1. CdCuGe in Ima2, (010) surface, 6.3 Å film: GGA-PBE DOS within ~0.2 eV of EF 0.357 states/eV per atom
2. Co2Fe5 in Fmmm, Zn_Co, 25% Zn: r²SCAN DOS within ~0.4 eV of EF 0.569 states/eV per atom, spin polarisation in the vicinity of the Fermi level -50.68 %, total magnetic moment per cell 31.85 Bohr magnetons, maximum local spin moment 2.862 Bohr magnetons
3. InBP2 in R3m, Ti_In, 1 in 7: GGA-PBEsol substitution energy E_sub -2.60 eV
4. Sn2Ti3Sb2 in C2/m, (001) surface plane, 10.7 Å film: GGA-PBEsol WF 4.47 eV
5. ordered Hg0.2Zn0.8Se0.8Te0.2 in Imm2: r²SCAN+D4 (remark: doubtful: it includes the strain energy of another functional's geometry) E_f -0.63 eV atom⁻¹
6. SiO2 (silicon(IV) oxide) in I4/mcm, Sb_Si, 1 in 8: HSE06@PBE calculated maximum gap around the Fermi energy 3.051 eV, calculated E_gap (HOMO-LUMO) 1.450 eV, total magnetic moment per cell 1 Bohr magnetons, maximum local spin moment 0.242 Bohr magnetons; vs measured: undoped SiO2 (phase not stated): band gap = 9.0 eV (indirect)
7. MgZnSe2 in P3m1, (11-20) surface, 6.1 Å film: GGA-PBE E_vac − E_VBM 5.99 eV
8. InGa4P5 in Cm, (010) surface, 5.8 Å film: PET-MAD-S 1.6 (machine-learned potential) surface formation energy 0.88 J m-2
9. 2H-cadmium diiodide in P-3m1, two-dimensional crystal, 1 layer: LAK me* 0.46 m_e
10. WMoSe4 in P-6m2, neutral Mo-on-Se antisite (next to 3 W), 24-atom cell: rev-vdW-DF2 total magnetic moment per cell 1.996 Bohr magnetons, maximum local spin moment 1.439 Bohr magnetons
11. NbTaN in P31m, C_N (site 2 of 2), 1 in 9: GGA-PBEsol DOS within ~0.4 eV of EF 0.363 states/eV per atom
12. Mg3P2O8 in R-3m: MACE-MPA-0 (machine-learned potential) V/N 10.0 Å³ per atom; vs measured: Mg3P2O8 (P21/c): volume = 12.24 Å³/atom (296 K, diffraction)
13. ZrSSe in P3m1, sheet, 3 layers: rev-vdW-DF2 (remark: doubtful) E_vac − E_VBM 5.91 eV
14. zinc-blende GaP in F-43m, (110) surface, 7.8 Å film: HSE calculated E_gap 1.98 eV; vs measured: bulk GaP (zincblende, F-43m): band gap = 2.25 eV (indirect)
15. Pd3NiPt4Fe4 in P1: r²SCAN (remark: doubtful: it includes the strain energy of another functional's geometry) E_f -0.20 eV atom⁻¹
16. TiN (titanium(III) nitride), (110) surface plane, 10.4 Å film: GGA-PBE DOS within ~0.2 eV of EF 0.459 states/eV per atom
17. ordered NiGe0.5Si0.5 in Pmm2: GGA-PBEsol V/N 12.1 Å³ per atom
18. ordered Hf0.5Ti0.5Si in Pmn21, (100) surface plane, 3.7 Å film: RPBE DOS within ~0.2 eV of EF 0.676 states/eV per atom
19. Mg3SSe2 in P3m1, (11-20) surface plane, 6.2 Å film: LDA calculated direct band gap 2.587 eV
20. MnP-type CrP in Pnma, (010) surface, 6.0 Å film: r²SCAN (remark: doubtful) DOS within ~0.2 eV of EF 0.927 states/eV per atom
21. half-Heusler SnPtTh: r²SCAN cell parameter a 6.797 Å; vs measured: a = 6.736 Å
22. β-gallium mononitride: PBE+D3(BJ) calculated direct band gap 1.652 eV; vs measured: band gap = 3.23 eV (cubic, 300 K)
23. ordered In0.5Ga0.5As0.5Sb0.5 in R3m: LDA DOS within ~0.2 eV of EF 0.097 states/eV per atom
24. TiGeSi in C2/c, (001) surface plane, 10.7 Å film: RPBE (remark: doubtful: it includes the strain energy of another functional's geometry) surface formation energy 1.40 J m-2